Computed values

According to r²SCAN+rVV10, a PbTeTm2(105) slab (I4_1/amd, #141) has a workfunction of 3.90 eV.
At the the study of doping limits (r²SCAN, against HSE06's band edges) level, rock-salt SrO (Fm-3m) shows an n-type pinning energy below the CBM of -0.35 eV and a Fermi-level limit for hole doping, measured upward from the top of the valence band of 0.19 eV.
According to r2SCAN meta-GGA, an Al5Mn(10-10) slab (P-62m, #189) has a workfunction of 4.04 eV.
According to r²SCAN, quasi-harmonic to first order, Sc5Se6 (C2/m, #12) has an average linear CTE at 300 K (r2SCAN) of 12.5 10⁻⁶/K, an average linear thermal expansion coefficient from 300 to 1000 K calculated with r2SCAN of 13.4 10⁻⁶/K, an average Grüneisen parameter at 300 K (r2SCAN) of 1.45 and a r2SCAN thermal pressure coefficient at 300 K of 2.63 MPa/K.
Experimentally, GdNiO3 (Pnma) has a saturation moment per atom of 1.5 μB (powder, in a saturating field, 2 K, magnetization to 14 T). According to r2SCAN meta-GGA, perovskite gadolinium nickelate (Pnma, #62) (remark: the magnetic order is undecided) has a largest local moment of 6.86 μB, a magnetization of 1.74 T and an energy by which FM order is favored over the best competing order of 0.0 meV per magnetic atom.
At the HSE06, of the electrons alone, at long wavelengths level, Ba2O6TeZn (Fm-3m, #225) shows a refractive index anisotropy (Δn) of 0.000 and an optical refractive index of 1.991.
According to r2SCAN meta-GGA, a GaNi2O4(100) slab (Fd-3m, #227) has a r2SCAN-calculated energy of nondissociative adsorption of H2 of -0.11 eV.
According to r2SCAN meta-GGA, DyHg2Sn (P4/mmm, #123) has a volumetric mass density of 11.90 g/cm3, a decomposition energy ΔEd (compound minus competing phases) of -4 meV atom⁻¹ and a DOS(EF) of 0.35 per eV per atom.
According to r2SCAN meta-GGA, Al4Ni3Rh (P4/mmm, #123) has a bulk elastic modulus of 186 GPa.
At the HSE06 hybrid DFT level, B2BaHfO6 (R-3, #148) shows a net magnetization of 0.00 μB per atom.
At the the study of doping limits (r²SCAN, against HSE06's band edges) level, Cd4SSe3 (Pmn2_1, #31) shows an n-type pinning energy below the CBM of -0.955 eV.
At the r2SCAN meta-GGA level, interstitial S in Zr7O8N4 (P1) shows a ΔV on adding one S atom of 14.8 Å³ and a change in total magnetization of the cell upon insertion of one S atom of 0.00 μB.
At the r2SCAN meta-GGA level, CaMg2P2 (P-3m1) shows a volumetric mass density of 2.32 g/cm3, a decomposition energy ΔEd (compound minus competing phases) of -109 meV atom⁻¹ and a cohesive energy per atom of 3.60 eV atom⁻¹.
At the RPBE level, an AsMgPt5(112) slab (P4/mmm, #123) (slab: large) shows a DFT-RPBE adsorption energy E_ads of O of 0.911 eV.
At the r2SCAN meta-GGA level, PbFCl-type gadolinium oxychloride shows a largest local moment of 6.86 μB, a magnetization of 0.00 T and an energy by which FM order is favored over the best competing order of -4.4 meV per magnetic atom.
According to r²SCAN0, CrO16SrZr7 (P1, #1) (remark: the magnetic order is undecided) has a net magnetization of 0.16 μB per atom.